Computed values

In experiments on Cd0.5Zn0.5S0.5Se0.5 (wurtzite, P63mc), the band gap is 2.45 eV (film, 300 K, optical transmission). Calculations on the (100) surface of CdZnSSe in Pmn21 (4.0 Å film) with HSE06 yield a calculated band gap of 3.50 eV.